First-principles data

zinc-blende GaSb [F-43m]
functional: DFT-LDA
Hill-averaged shear modulus GH: 33.37 GPa
polycrystalline Young's modulus (Hill): 83.48 GPa
elastic stiffness coefficient c11: 87.06 GPa
elastic stiffness coefficient c12: 40.21 GPa
elastic stiffness coefficient c44: 42.31 GPa
Voigt-Reuss-Hill Poisson ratio ν_VRH: 0.251
experiment: shear modulus = 34.2 GPa (isotropic average of measured elastic constants), Young's modulus = 85 GPa (polycrystal, 298 K), C11 = 90.89 GPa (zinc blende), C12 = 40.4 GPa (cubic, 298 K), C44 = 43.3 GPa (zincblende, single crystal), Poisson's ratio = 0.3 (sphalerite)

cubic SrZrO3
functional: r²SCAN
Hill-averaged shear modulus GH: 97.96 GPa
polycrystalline Young's modulus (Hill): 245.8 GPa
elastic stiffness coefficient c11: 344.2 GPa
elastic stiffness coefficient c12: 78.03 GPa
elastic stiffness coefficient c44: 79.67 GPa
experiment: SrZrO3 (perovskite, Pnma): Young's modulus = 170 GPa

SnGe [P-3m1]
functional: r²SCAN
density of states N(E) averaged over approximately EF ± 0.2 eV: 0.181 states/eV per atom
⟨vF⟩: 4.384 10⁵ m/s
Hill-averaged shear modulus GH: 26.44 GPa
polycrystalline Young's modulus (Hill): 67.63 GPa
elastic stiffness coefficient c11: 81.15 GPa
elastic stiffness coefficient c12: 35.68 GPa

intermetallic Ni4Cu3Al7 [P3m1]
functional: GGA-PBEsol
volume per atom: 13.2 Å^3/atom

Ti3Ir3GeSi2 [P-6], -1% (0001) biaxial strain
functional: PET-OMAD-S (machine-learned potential)
energy difference ΔE with respect to the unstrained lattice: 3.427 meV/atom
mean in-plane stress σ∥ (positive = tensile): -3.878 GPa

strontium hafnium titanium oxide Sr2HfTiO6 [P4/mbm]
functional: SevenNet-0 (machine-learned potential)
volume per atom: 13.1 Å^3/atom

Au3AsS3 [R3c]
functional: SevenNet-0 (machine-learned potential)
remark: without LO-TO splitting
top zone-centre optical mode: 312 cm⁻¹

HgCdSTe [R3m]
functional: GGA-PBE
formation enthalpy: -0.35 eV atom⁻¹

zirconium tin oxide Zr5Sn3O [P63/mcm], [0001]–[1-100] shear strain: +6.75%
functional: GGA-PBEsol
density of states N(E) averaged over approximately EF ± 0.4 eV: 0.527 states/eV per atom

Sb [P4/mmm]
functional: RPBE
volume per atom: 31.4 Å^3/atom
experiment: Sb (R-3m): volume = 29.96 Å³/atom (4 K, diffraction)

rutile IrO2
functional: SevenNet-0 (machine-learned potential)
Hill-averaged shear modulus GH: 65.95 GPa
polycrystalline Young's modulus (Hill): 182.2 GPa
elastic stiffness coefficient c11: 266.9 GPa
elastic stiffness coefficient c12: 217.2 GPa
elastic stiffness coefficient c13: 247.0 GPa
elastic stiffness coefficient c33: 472.4 GPa

Fe9Ga2Al [I4/mmm]
functional: GGA-PBE
volume per atom: 12.1 Å^3/atom